* ZrCo₃B₂ (P6/mmm), NSP calculation: r²SCAN mean atomic volume 10.1 A^3/atom; vs observed: ZrCo3B2 (P6/mmm): volume 10.39 Å³/atom (diffraction)
* Lu₃HgC (Pm3̄m): r²SCAN mean atomic volume 21.2 A^3/atom
* lithium nitride hydride (I4₁/a): r²SCAN mean atomic volume 9.6 A^3/atom; vs observed: volume 9.79 Å³/atom (293 K, diffraction)
* VFeSb (P6₃/mmc): GGA-PBEsol mean atomic volume 14.2 A^3/atom
* PtSi₄P₂ (C2/m): HSE06 mean atomic volume 17.3 A^3/atom
* rhombohedral lanthanum oxide fluoride (R3̄m): r²SCAN mean atomic volume 15.9 A^3/atom; vs observed: volume 15.96 Å³/atom (diffraction)
* Cs2Pb(SeO3)2 (R-3m): HSE06 mean atomic volume 21.1 A^3/atom
* LuZnIn (P63mc): r²SCAN mean atomic volume 21.4 A^3/atom
* Mg₃V₂O₅ (C2/m): r²SCAN mean atomic volume 9.5 A^3/atom
* CaAgP (P6̄2m): r²SCAN+rVV10 mean atomic volume 19.6 A^3/atom; vs observed: volume 19.93 Å³/atom (diffraction)
* NaEu3GdS5 (Cm): GGA-PBE mean atomic volume 24.4 A^3/atom
* Pt3Bi (Pm-3m): GGA-PBE mean atomic volume 18.2 A^3/atom
* ZrCuAl₂ (Cmcm): r²SCAN mean atomic volume 16.2 A^3/atom
* FeVF₆ (R3̄): r²SCAN mean atomic volume 12.6 A^3/atom
* Sc₃NiC₄ (Immm): r²SCAN mean atomic volume 11.1 A^3/atom
* lithium tetraselenophosphate (I4̄2m): HSEsol mean atomic volume 22.3 A^3/atom
* KSrAs (P6̄2m): r²SCAN mean atomic volume 32.3 A^3/atom
* arsenolite (arsenious oxide): HSE06+D3 mean atomic volume 16.2 A^3/atom; vs observed: volume 16.98 Å³/atom (diffraction)
* Ca₂Mn₂AsBr₅ (P3̄m1): r²SCAN+U+rVV10 mean atomic volume 29.7 A^3/atom
* AlCrVO₇ (P2₁): r²SCAN mean atomic volume 14.3 A^3/atom
* BiMnO3 (Pnma): r²SCAN+U mean atomic volume 12.2 A^3/atom
* CeMgNi4 (F-43m): r²SCAN mean atomic volume 14.1 A^3/atom
* rock-salt scandium monoarsenide: GGA-PBE mean atomic volume 20.6 A^3/atom; vs observed: volume 20.39 Å³/atom (diffraction)
* Cs₂LiGdI₆ (P6₃mc): GGA-PBE mean atomic volume 45.5 A^3/atom